First-principles data

| compound | space group | observed | theory | volume [Å³ per atom] |
|---|---|---|---|---|
| TlSrNbS4 | P21/m | - | r²SCAN+rVV10 | 27.9 |
| Ba3(UO2)2(As2O7)(AsO4)2 | C2/c | volume 15.69 Å³/atom (293 K, diffraction) | r²SCAN | 15.8 |
| C17H18ClNO | P-1, No. 2 | - | r²SCAN+rVV10 | 9.3 |
| PtCu3Au | C2/c | - | r²SCAN | 13.5 |
| Al2BaTe4 | Cccm, No. 66 | Al2BaTe4 (P4/nbm): volume 34.77 Å³/atom (diffraction) | r²SCAN+rVV10 | 35.2 |
| NiLa3SiS7 | P1, No. 1 | - | r²SCAN | 22.6 |
| Sn3Ga4InBa2 | P-4m2, No. 115 | - | r²SCAN | 27.1 |
| GePTe | Pnna, No. 52 | - | r²SCAN+rVV10 | 28.9 |
| InVNb2 | P4/mmm, No. 123 | - | r²SCAN | 17.7 |
| VCs2Br5 | I4mm, No. 107 | - | r²SCAN+U+rVV10 | 38.0 |
| Zr2AuN | Cmcm | - | r²SCAN | 16.0 |
| Ga2FeSe2S2 | C2, No. 5 | - | r²SCAN | 22.8 |
| TmTb3Tl4S8 | R-3m, No. 166 | - | r²SCAN+rVV10 | 25.6 |
| NiGd6Cl10 | P-1, No. 2 | - | r²SCAN+rVV10 | 27.4 |
| CdP3 | Pmmn, No. 59 | - | r²SCAN | 21.2 |
| GdNa2KBr6 | R3, No. 146 | - | r²SCAN+rVV10 | 32.4 |